Computed values

When AuIrS2 (space group R-3m) is calculated with vdW-DF3-opt1, the calculated electronic band gap is 0.95 eV.
When Zr6IrPd (space group I4/mmm) is calculated with HSE06 hybrid DFT, the calculated electronic band gap is 0.00 eV.
When AgCuZnSiSe4 (space group I-4) (+1% isotropic strain within the (100) plane) is calculated with HSE12, the calculated electronic band gap is 1.79 eV.
We ran DFT (PBEsol) on Ni2PdZn3 (space group P4/mmm) and found that its calculated electronic band gap is 0.00 eV.
We ran HSE06 hybrid DFT on Ca3NbVO8 (space group Cm) and found that its calculated electronic band gap is 5.30 eV.
We ran HSE06 hybrid DFT on Mg4HgS2Se3 (space group R3m) and found that its calculated electronic band gap is 1.70 eV.
We ran WC+SOC on CdZn2S2Se (space group P3m1) and found that its calculated electronic band gap is 0.95 eV.
We ran r2SCANh on MgBeGe2P4 (space group I-4) (-3.6% isotropic strain within the (001) plane) and found that its calculated electronic band gap is 1.77 eV.
When BeZn2STeSe (space group C2) is calculated with HSE06 hybrid DFT, the calculated electronic band gap is 2.63 eV.
We ran DD-r2SCANH on KSnAlF6 (space group P1) and found that its calculated electronic band gap is 8.19 eV.
When Hf2TiC3 (space group I4/mmm) (on the lattice of Ta2TiC3) is calculated with r2SCAN meta-GGA, the calculated electronic band gap is 0.00 eV.
We ran RS-DDH on BaTaNbO6 (space group Cm) (+1.5% strain along [001], no Poisson relaxation) and found that its calculated electronic band gap is 6.08 eV.
We ran HSE06 hybrid DFT on ordered Sn0.75Ge0.25O2 (space group P-4m2) (biaxially strained by +2% in the (110) plane, cell otherwise fixed) and found that its calculated electronic band gap is 2.46 eV.
When OsRuFe2P8 (space group C2/m) (+2% uniaxial strain along [001]) is calculated with HSE06 hybrid DFT, the calculated electronic band gap is 1.32 eV.
We ran PBE0 on BiGaS3 (space group P21/m) and found that its calculated electronic band gap is 2.88 eV.
When NbTi3C2 (space group Pm) is calculated with HSE06 hybrid DFT, the calculated electronic band gap is 0.00 eV.
We ran DFT-LDA on Sn3SeTe2 (space group P-3m1) and found that its calculated electronic band gap is 0.00 eV.
We ran HSE03 on WCu3 (space group Pm-3m) (keeping the WRu3 lattice) and found that its calculated electronic band gap is 0.00 eV.
When CdHgZn2S4 (space group I-42m) (keeping the MgHgZn2S4 lattice) is calculated with HSE06 hybrid DFT, the calculated electronic band gap is 2.12 eV.
We ran WC on CsCl-type RhIn (+0.8% isotropic strain within the (110) plane) and found that its calculated electronic band gap is 0.00 eV.
We ran HSE06 hybrid DFT on ordered Ge0.625Si0.375 (space group R3m) and found that its calculated electronic band gap is 1.04 eV.
We ran HSEsol on AuAgAl2 (space group P4/mmm) and found that its calculated electronic band gap is 0.00 eV.
When Na2LaBiTe4 (space group P2/m) is calculated with HSE06 hybrid DFT, the calculated electronic band gap is 1.80 eV.
When Rb2CdF4 (space group I4/mmm) (+0.8% isotropic strain within the (001) plane) is calculated with HSE06 hybrid DFT, the calculated electronic band gap is 5.94 eV.
When ZnAl2SeTe3 (space group P1) is calculated with HSE06 hybrid DFT, the calculated electronic band gap is 2.45 eV.
When Sr2Fe2OS2Cl2 (space group I4/mmm) (+2% uniaxial strain along [001]) is calculated with r2SCAN+rVV10, the calculated electronic band gap is 0.00 eV.
We ran HSE06 hybrid DFT on Cd6TeS4Se (space group Cm) and found that its calculated electronic band gap is 1.86 eV.
We ran DFT (PBEsol) on nitinol (TiNi) (space group P4/nmm) and found that its calculated electronic band gap is 0.00 eV. As measured, TiNi (austenite, Pm-3m) has a band gap of 0 eV (metallic, no gap).
We ran r2SCAN0 on CsBaSb (space group P4/nmm) and found that its calculated electronic band gap is 2.27 eV.
When GeTi3C3Sn (space group Amm2) is calculated with PBEsol+DMFT, the calculated electronic band gap is 0.00 eV.
We ran CAM-B3LYP+SOC on HfThF8 (space group I-4m2) and found that its calculated electronic band gap is 12.52 eV.
We ran PBE0 on bismuth phosphate (BiPO4) (space group Cmcm) and found that its calculated electronic band gap is 5.94 eV. Experimentally, BiPO4 (P21/c) has a band gap of 3.92 eV (powder, diffuse reflectance).